Simulation summary

According to PBEsol, Al₂AsIn₄P₅ (space group Pmm2) has a min. optical phonon freq. at Γ (imag. as negative) of 46.65 1/cm.
According to SevenNet-0 (machine-learned potential), PtNiCo3 (space group P3m1) has a min. optical phonon freq. at Γ (imag. as negative) of 82.53 1/cm.
At the PBEsol level, Ba₂BiPbS₆ (space group C2/m) shows a min. optical phonon freq. at Γ (imag. as negative) of -69.31 1/cm.
At the r2SCAN level, In₂NaSr (space group Fm3̄m) shows a min. optical phonon freq. at Γ (imag. as negative) of 53.66 1/cm.
According to r2SCAN, HfSiSe (space group P4/nmm) (+1% biaxial strain in the (001) plane) has a min. optical phonon freq. at Γ (imag. as negative) of 90.13 1/cm.
At the PET-OMAD-S (machine-learned potential) level, GaIn₆Sb₇ (space group R3m) shows a min. optical phonon freq. at Γ (imag. as negative) of 20.96 1/cm.
At the PBE+D3 level, double perovskite BiCl₆Cs₂Cu (under an applied pressure of 8 GPa) shows a min. optical phonon freq. at Γ (imag. as negative) of 39.60 1/cm.
At the PET-OMat-S (machine-learned potential) level, Hf₂N₃Nb₂ (space group R3m) shows a min. optical phonon freq. at Γ (imag. as negative) of 62.44 1/cm.
According to AM05, MoTi (space group Cmmm) (sheared by +1.2% between the [100] and [010] axes) has a min. optical phonon freq. at Γ (imag. as negative) of 177.6 1/cm.
At the MACE-MPA-0+D3(BJ) (machine-learned potential) level, CdH₂O₂ (space group P3̄m1) (uniaxial strain ∥ [0001]: -1%) shows a min. optical phonon freq. at Γ (imag. as negative) of 228.7 1/cm.
According to CHGNet 0.3.0 (machine-learned potential), ordered Sr₀.₅Ca₀.₅SnO₃ (space group P4/mmm) has a min. optical phonon freq. at Γ (imag. as negative) of -196.3 1/cm.
According to PBEsol, TiW (space group Pm3̄m) (uniaxial strain ∥ [111]: +2.4%) has a min. optical phonon freq. at Γ (imag. as negative) of 240.5 1/cm.
At the LDA level, ordered Si₀.₅Ge₀.₂₅Sn₀.₂₅ (space group Pmm2) (+2% biaxial strain parallel to (001)) shows a min. optical phonon freq. at Γ (imag. as negative) of 78.60 1/cm.
According to PBE, cubic perovskite potassium zinc trifluoride (uniaxial strain ∥ [001]: -1.6%) has a min. optical phonon freq. at Γ (imag. as negative) of 115.2 1/cm, a direction-averaged optical dielectric constant of 2.376, an orientationally averaged refractive index in the long-wavelength limit of 1.542 and a refractive index difference ne − no of -0.001. In the lab, unstrained KZnF3 (Pm-3m) shows an electronic permittivity of 2.17 (single crystal, infrared reflectivity at room temperature) and a refractive index of 1.53 (at 589 nm).
According to PBE, HfN (hafnium(III) nitride) (space group P6₃/mmc) (under an applied pressure of 10 GPa) has a min. optical phonon freq. at Γ (imag. as negative) of 134.3 1/cm.
According to LDA, HgLiP (space group F4̄3m) has a min. optical phonon freq. at Γ (imag. as negative) of 168.7 1/cm.
According to MACE-MPA-0 (machine-learned potential), ordered LiTa₀.₅Nb₀.₅Se₃ (space group R3) has a min. optical phonon freq. at Γ (imag. as negative) of 31.13 1/cm.
According to MACE-MPA-0 (machine-learned potential), ordered Li₀.₂₅Na₁.₇₅O (space group C2/m) has a min. optical phonon freq. at Γ (imag. as negative) of -115.3 1/cm.
According to Stillinger-Weber (force field), Cd₃Hg₃S₅Se (space group P3m1) has a min. optical phonon freq. at Γ (imag. as negative) of 31.80 1/cm.
According to LDA, tellurium-I (+1% biaxial strain parallel to (0001)) has a min. optical phonon freq. at Γ (imag. as negative) of 80.80 1/cm.
According to PBE, cubic potassium metaniobate (-2.25% biaxial strain parallel to (110)) has a min. optical phonon freq. at Γ (imag. as negative) of -224.7 1/cm.
According to PBE, BaTeO₄ (barium tellurate) (space group F4̄3m) has a min. optical phonon freq. at Γ (imag. as negative) of -191.0 1/cm.
According to PBE, ordered Li₃SeCl₀.₅I₀.₅ (space group P4/mmm) has a min. optical phonon freq. at Γ (imag. as negative) of -137.4 1/cm.
According to PBEsol, cubic Na3SbSe4 (space group I-43m) (+1% biaxial strain in the (001) plane) has a min. optical phonon freq. at Γ (imag. as negative) of 56.69 1/cm.